Simulation summary

[DFT-PBEsol] BaMn2Ge2 in I4/mmm, spins ferromagnetic: volume = 20.3 Å³ per atom
[DFT-HSE06] B11 TiAu in P4/nmm: density of states within about 0.2 eV of the Fermi level = 0.387 states/eV per atom, mean Fermi velocity = 5.837 10⁵ m/s
[DFT-PBEsol] CdBe4S3Te2 in Imm2: shear modulus (Hill average) = 38.82 GPa, Young's modulus (Hill average) = 98.72 GPa, Poisson's ratio (Hill average) = 0.272, longitudinal speed of sound in a polycrystal = 5.331 km/s, transverse speed of sound in a polycrystal = 2.986 km/s
[WC] Mn2Zr in Fd-3m, No. 227 (remark: doubtful: it includes the strain energy of another functional's geometry): formation energy = -0.19 eV per atom [observed: Mn2Zr (P63/mmc): formation enthalpy -66.6 kJ/mol (high-temperature drop calorimetry)]